| formula | symmetry | system | theory | remark | net magnetic moment [μB per atom] | measured |
|---|---|---|---|---|---|---|
| cerium gallate | Pnma | - | r²SCAN | - | 0.20 | - |
| ferberite (iron tungstate) | P2/c | - | r2SCAN+rVV10 | - | 0.67 | - |
| MnRuCoGa | F-43m | (110) surface, 4.1 Å film | r²SCAN | - | 1.78 | - |
| DyTl | Pm$\bar{3}$m | - | HSE06 | - | 2.48 | - |
| MnFe$_{2}$Pt | I4/mmm | - | PBEsol+SOC | not the ground state | 2.15 | - |
| RhCo | - | (110)-cut slab, about 9 Å thick ({100} on the underlying cubic axes), with Ni for the outermost Co | HISS | - | 1.48 | - |
| BaMoF$_{6}$ | R$\bar{3}$ | (11$\bar{2}$0) surface, 15.9 Å film | HSE06 | - | 0.25 | - |
| Fe$_{5}$Si | P$\bar{3}$m1 | (10$\bar{1}$0) surface, 10.2 Å film | PBEsol | - | 1.73 | - |
| Fe3As | P63/mmc | (0001) surface, 4.2 Å film | HSE03 | - | 2.40 | - |
| Fe$_{4}$Ni | R$\bar{3}$m | (0001) surface, 10.0 Å film | PBEsol | doubtful | 0.07 | - |
| Fe2AlB2 | P4/mbm | - | HSE06 | - | 0.60 | FeAl0.5B (alloy, Cmmm): saturation moment per atom 0.488 μB (5 K, SQUID saturation magnetization) |
| Cr2CoB2 | P4/mbm | (101) surface, 9.1 Å film | HSE06 | - | 1.20 | - |